Computed values

hybrid DFT (HSE06) predicts that Mg2La2CuAgP4 (Cm) has a formation energy of -1.0 eV per atom.
LAK predicts that Sr2ScO4 (I4/mmm) has a formation energy of -3.1 eV per atom.
r2SCAN+SOC predicts that Co4NiPtGa6 (I4/mmm, tetragonal) (external pressure of 15 GPa) has a calculated band gap of 0.0 eV.
DFT (PBEsol) gives MgBe2ZnSe2S2 (P2, monoclinic) a bulk modulus of 72 GPa.
HSE12s+SOC gives In4BAs2PSb2 (Cm, monoclinic) (-0.8% biaxial strain parallel to (001)) a calculated band gap of 0.4 eV.
DFT (r2SCAN) gives RbLiPdF6 (P312) (remark: doubtful) a hole mass (harmonic mean over directions) of 6.797 m_e.
GFN1-xTB (tight binding) predicts that Al4P2AsSb (I-42m, tetragonal) has a bulk modulus of 70 GPa.
r2SCAN+D3(BJ) gives TiTe2 (titanium ditelluride) (P63mc, hexagonal) a lowest optical phonon at the zone centre (negative if imaginary) of 21.31 cm⁻¹.
DFT (r2SCAN) predicts that Hf3ZrO (Pm-3m, cubic) has a density of 11.66 g/cm³, a mean distance to the nearest neighbour of 2.440 Å, a lattice constant a of 4.507 Å and a mean distance from the O site to its 6 nearest neighbours of 2.253 Å.
DFT (LDA) gives Rb2SeBr4 (I4/mmm) a formation energy of -1.4 eV per atom.
vdW-DF2 predicts that 15R-zinc sulfide has a calculated band gap of 2.1 eV. When ZnS (phase not stated) is measured, the band gap is 3.54 eV (bulk).
PBEsol+D3(BJ) gives chalcopyrite silver aluminum selenide a calculated smallest direct gap of 1.154 eV. Measurements on it find a band gap of 2.55 eV.